Simulation summary

At the DFT (PBE) level, Co8 Mo1 Nb2 Ti1 (P-4m2, no. 115) (biaxially strained by +2% in the (100) plane) (remark: doubtful) shows an elastic strain energy of 10.44 meV atom⁻¹.
According to PET-OMat-S (machine-learned potential), Na1 Sb1 (P4/mmm, no. 123) has a formation energy per atom of -0.31 eV per atom. As measured, Na1 Sb1 (P21/c) has a formation enthalpy of -66.2 kJ/mol, or -0.343 eV per atom (at 298 K).
At the rev-vdW-DF2 level, Mo2 Se1 Te7 W2 (P3m1, no. 156) (biaxially strained by -2% in the (0001) plane) shows a V/N of 24.0 Å3/atom.
According to DFT (r2SCAN), IrRh (Pmmm) (-1.5% uniaxial strain along [001]) has a first-shell Rh bond distance (max.) of 2.711 Å and an avg. transverse strain εT of 0.352 %.
At the PBEsol+D3(BJ) level, Na (Im-3m, no. 229) shows a V/N of 32.7 Å3/atom. Experimentally, it has a volume of 39.49 Å³/atom (293 K, diffraction).
According to DFT (PBEsol), As2 Ga3 P1 (P63mc, no. 186) has a V/N of 21.8 Å3/atom.
At the DFT (PBE) level, S (Pm-3m, no. 221) (+1.5% strain along the [111] axis, no transverse cell relaxation) shows an avg. NN distance rNN of 2.590 Å, a distance from sulfur to the closest atom in its first coordination shell of 2.590 Å and a first-shell S bond distance (max.) of 2.590 Å.
According to DFT (PBEsol), CuPt-ordered GaAlAs2 has a lowest q = 0 optical phonon frequency ν_opt (minus sign if imaginary) of 63.16 cm-1.
At the SCAN level, Ge1 O2 Sn1 (I4mm, no. 107) (remark: doubtful: it includes the strain energy of another functional's geometry) shows a formation energy per atom of -1.24 eV per atom.
According to DFT-LDA, SnGeSb2Te5 (Cm) (+1% biaxial strain in the (010) plane) has an elastic strain energy of 1.624 meV atom⁻¹ and an avg. in-plane stress (+ = tension) of 0.821 GPa.
According to DFT (PBEsol), hexagonal WO3 (P6/mmm, no. 191) (pressure: 15 GPa) has a change in cell volume of -6.996 %.
According to PBE0, Cl1 La1 Te1 (P4/nmm, no. 129) (uniaxial strain ε = -3.6% along [110]) has a calculated E_gap of 1.69 eV.
At the WC level, Ge1 O4 Sn1 (Cmmm, no. 65) (uniaxial strain ε = +1% along [001]) (remark: doubtful: it includes the strain energy of another functional's geometry) shows an elastic strain energy of 2.757 meV atom⁻¹.
At the DFT (PBE) level, MoW3 (Ama2) shows a V/N of 16.3 Å3/atom.
According to GFN1-xTB (tight binding), Si3Ge2Sn (P3m1) (+1% biaxial strain in the (0001) plane, other dimensions held) has an elastic strain energy of 2.396 meV atom⁻¹ and an avg. in-plane stress (+ = tension) of 1.544 GPa.
At the DFT (PBE) level, Pb2TiSnO6 (Pmm2) shows an effective mass of electrons of 0.60 mₑ.